Calculated properties

- WV<sub>2</sub>O<sub>8</sub> (space group Cm, #8): LAK (remark: doubtful: it includes the strain energy of another functional's geometry) formation energy -2.49 eV per atom
- CrTi<sub>5</sub> (space group Cmmm, #65): DFT-r2SCAN density of states within about 0.2 eV of the Fermi level 1.123 states/eV per atom
- Sr2Sn (space group Fm-3m), at 8 GPa: PET-MAD-S 1.6 (machine-learned potential) volume 34.4 Å³ per atom [measured: Sr2Sn (Pnma) at ambient pressure: volume 37.95 Å³/atom (diffraction)]
- yttrium oxybromide (YOBr) (space group R-3m, #166): HSE06+BSE binding energy of the lowest direct exciton 0.727 eV, refractive index at 589 nm with excitons 2.030
- aluminum monoxycarbide (Al<sub>2</sub>CO) (space group P-4m2, #115): DFT-PBEsol hole mass (harmonic mean over directions) 0.693 m_e, shear modulus (Hill average) 92.23 GPa, Young's modulus (Hill average) 231.1 GPa, elastic constant C11 326.5 GPa, elastic constant C12 79.44 GPa
- MgTi<sub>3</sub>C (space group Pm-3m, #221), in the Ti<sub>3</sub>AlC lattice: DFT-r2SCAN density of states within about 0.2 eV of the Fermi level 0.518 states/eV per atom
- AlGa<sub>3</sub>N<sub>3</sub>P (space group R3m, #160), +1% (0001) biaxial strain: M05 theoretical band gap 1.77 eV
- wurtzite cadmium selenide, -0.5% (11-20) biaxial strain: vdW-DF2 volume 32.2 Å³ per atom [measured: unstrained CdSe (P63mc): volume 28.05 Å³/atom (diffraction)]
- wurtzite cadmium oxide (space group P6<sub>3</sub>mc, #186): WC volume 16.2 Å³ per atom [measured: CdO (Fm-3m): volume 12.95 Å³/atom (diffraction)]
- CuSrBaO<sub>2</sub>Se (space group I4/mmm, #139), +0.5% (001) biaxial strain: WC density of states within about 0.4 eV of the Fermi level 0.363 states/eV per atom
- MoLa<sub>6</sub>O<sub>12</sub> (space group R-3, #148), pressure: 8 GPa: DFT-r2SCAN volume 15.2 Å³ per atom
- TiHf<sub>3</sub>Ba<sub>4</sub>O<sub>12</sub> (space group Amm2, #38): DFT-r2SCAN lattice constant a 16.44 Å, lattice constant b 5.881 Å, lattice constant c 5.899 Å, density 7.715 g/cm³, mean distance to the nearest neighbour 2.191 Å
- AgCs<sub>3</sub>Te (space group P6<sub>3</sub>/m, #176): revTPSS theoretical band gap 0.00 eV
- Au<sub>3</sub>Ta (space group Pmmn, #59): DFT-PBEsol density of states within about 0.2 eV of the Fermi level 0.319 states/eV per atom
- orthorhombic copper germanium selenide: DFT-PBEsol density of states within about 0.2 eV of the Fermi level 0.152 states/eV per atom
- Sc2GaP (space group R-3m): DFT (LDA) (remark: doubtful: it includes the strain energy of another functional's geometry) formation energy -1.00 eV per atom
- Sn<sub>3</sub>Al<sub>2</sub>SiO<sub>11</sub> (space group P1, #1): rVV10 volume 14.7 Å³ per atom
- Mn<sub>3</sub>LiS<sub>4</sub>F<sub>2</sub> (space group P-3m1, #164), -1% axial strain in the [11-20] direction: DFT (LDA) net magnetic moment 1.18 μB per atom
- D019 Ir<sub>3</sub>W: optB88-vdW volume 14.8 Å³ per atom [measured: volume 14.35 Å³/atom (diffraction)]
- OsSi<sub>4</sub>As<sub>4</sub> (space group P1, #1), in the OsSi<sub>4</sub>P<sub>4</sub> lattice: DFT-r2SCAN (remark: without LO-TO splitting) highest zone-center phonon frequency 519 cm⁻¹
- D019 GaFe<sub>3</sub>, -1.6% (10-10) biaxial strain: DFT-r2SCAN density of states within about 0.2 eV of the Fermi level 0.589 states/eV per atom, spin polarisation near the Fermi level -35.06 %, largest spin moment on one atom 2.694 μB, energy relative to the unstrained cell 4.322 meV/atom, mean in-plane stress, positive in tension -3.474 GPa [measured: unstrained GaFe3 (Fm-3m): ordered moment 1.5 μB (for Fe, 298 K, site A)]
- BiAcNa₂Se₄ (space group P2/m): r2SCAN+SOC formation energy -1.38 eV per atom
- beryllium hydride (BeH<sub>2</sub>) (space group I-42d, #122): DFT-r2SCAN formation energy -0.09 eV per atom [measured: BeH2 (amorphous): formation enthalpy -19 kJ/mol]
- GaInCu<sub>2</sub>S<sub>4</sub> (space group I-4, #82), in the Cu<sub>2</sub>InGaSe<sub>4</sub> lattice: HISS theoretical band gap 1.71 eV